{"compound": "Sr2AsBr", "space_group": "R-3m", "system": "(0001) plane strained biaxially by +3.6%", "method": "PBE0", "calculated energy gap [eV]": 2.71}
{"compound": "In5P4As", "space_group": "I-4m2", "method": "B1WC", "calculated energy gap [eV]": 0.97}
{"compound": "zinc-blende SiGe", "space_group": "F-43m", "system": "at 4.5 GPa", "method": "hybrid DFT (HSE06)", "calculated energy gap [eV]": 1.06, "measured": "Si0.5Ge0.5 (alloy, amorphous): optical gap = 1.45 eV (film, hydrogenated a-Si,Ge:H, about 50 at.% Ge, glow discharge, Tauc plot)"}
{"compound": "Ca3Mg3Ga2", "space_group": "P-62m", "method": "hybrid DFT (HSE06)", "calculated energy gap [eV]": 0.00}
{"compound": "zinc-blende HgSe", "space_group": "F-43m", "system": "(111) plane strained biaxially by -1%", "method": "MS1", "calculated energy gap [eV]": 0.00, "measured": "unstrained HgSe (F-43m): band gap = 0.0 eV (zero-gap material)"}
{"compound": "Na3Hg2In3Te8", "space_group": "P-4", "method": "PBE0", "calculated energy gap [eV]": 1.85}
{"compound": "TaRhRuCu", "space_group": "F-43m", "method": "AM05", "calculated energy gap [eV]": 0.00}
{"compound": "2-MnP4", "space_group": "P-1", "method": "hybrid DFT (HSE06)", "calculated energy gap [eV]": 1.59, "measured": "MnP4 (monoclinic 8-layer (8L), C2/c): band gap = 0.28 eV (single crystal, thermal gap, twice the resistivity activation energy, resistivity vs temperature)"}
{"compound": "Rh2NiIn4", "space_group": "I4/mmm", "method": "HISS", "calculated energy gap [eV]": 0.00}
{"compound": "AgAlTe2", "space_group": "I-42d", "method": "DSH", "calculated energy gap [eV]": 2.33, "measured": "band gap = 2.35 eV (chalcopyrite)"}
{"compound": "K2TaNb5O16", "space_group": "P1", "method": "DFT (LDA)", "calculated energy gap [eV]": 2.76}
{"compound": "2H-WSe2", "space_group": "P63/mmc", "method": "DD-PBE0", "calculated energy gap [eV]": 1.36, "measured": "band gap = 1.16 eV (single crystal, indirect, photocurrent spectroscopy)"}
{"compound": "Cd3HgTe4", "space_group": "R3m", "system": "at 1 GPa", "method": "hybrid DFT (HSE06)", "calculated energy gap [eV]": 0.99, "measured": "Cd0.75Hg0.25Te (alloy, F-43m): optical gap = 1.15 eV (film, electrodeposited as x = 0.72, annealed at 300 C with Hg loss, optical absorption)"}
{"compound": "RuNi2Al3", "space_group": "P4/mmm", "method": "sX-LDA", "calculated energy gap [eV]": 0.00}
{"compound": "InGa5As6", "space_group": "P31m", "system": "+3% uniaxial strain parallel to [11-20]", "method": "DD-RSH-CAM", "calculated energy gap [eV]": 0.80}
{"compound": "Mg2CdZnTe4", "space_group": "P-4m2", "method": "PBE0", "calculated energy gap [eV]": 3.04}
{"compound": "RuNiCuGa", "space_group": "F-43m", "method": "DFT (PBEsol)", "calculated energy gap [eV]": 0.00}
{"compound": "NaBa2TlI6", "space_group": "R3", "method": "hybrid DFT (HSE06)", "calculated energy gap [eV]": 4.54}
{"compound": "V2Fe", "space_group": "C2/c", "system": "with the lattice vectors of Mn2Fe", "method": "vdW-DF-cx", "calculated energy gap [eV]": 0.00}
{"compound": "MgBeZnSe3", "space_group": "P3m1", "system": "strained +2.4% in shear between [1-100] and [0001]", "method": "HISS", "calculated energy gap [eV]": 3.66}
{"compound": "LiTlS2", "space_group": "P-4m2", "method": "TM", "calculated energy gap [eV]": 1.06}
{"compound": "Ta2WCO2", "space_group": "Amm2", "method": "hybrid DFT (HSE06)", "calculated energy gap [eV]": 0.00}
{"compound": "MgLaPd2Al", "space_group": "I-4m2", "method": "hybrid DFT (HSE06)", "calculated energy gap [eV]": 0.00}
{"compound": "Mg4NiRh", "space_group": "Cmmm", "system": "(010) plane strained biaxially by -2%", "method": "hybrid DFT (HSE06)", "calculated energy gap [eV]": 0.00}
{"compound": "Ba2Pd", "space_group": "I4/mmm", "system": "with the lattice vectors of Sr2Pd", "method": "hybrid DFT (HSE06)", "calculated energy gap [eV]": 0.00}
{"compound": "TlSbTeO6", "space_group": "P312", "system": "(0001) plane strained biaxially by -1%", "method": "hybrid DFT (HSE06)", "calculated energy gap [eV]": 3.10}
{"compound": "Sr2PbO4", "space_group": "Cmce", "system": "with the lattice vectors of Sr2SnO4", "method": "B3LYP", "calculated energy gap [eV]": 3.27, "measured": "unstrained Sr2PbO4 (orthorhombic Pbam): band gap = 1.75 eV (powder, 300 K, UV-Vis diffuse reflectance)"}
{"compound": "InAsS4", "space_group": "I-4", "method": "DFT (PBEsol)", "calculated energy gap [eV]": 1.69}
{"compound": "NbTiC", "space_group": "Pmmn", "method": "hybrid DFT (HSE06)", "calculated energy gap [eV]": 0.00}
{"compound": "InGa3Te2S2", "space_group": "P3m1", "method": "PBE0-1/3", "calculated energy gap [eV]": 1.84}
{"compound": "cubic AlP", "system": "+2.4% uniaxial strain parallel to [111]", "method": "LC-ωPBE", "calculated energy gap [eV]": 6.67, "measured": "unstrained AlP (zincblende, F-43m): band gap = 2.45 eV (298 K, indirect)"}
{"compound": "NaSbSe2", "space_group": "R3m", "method": "M06-SX", "calculated energy gap [eV]": 1.14, "measured": "NaSbSe2 (Fm-3m): band gap = 1.3 eV (298 K, approximate)"}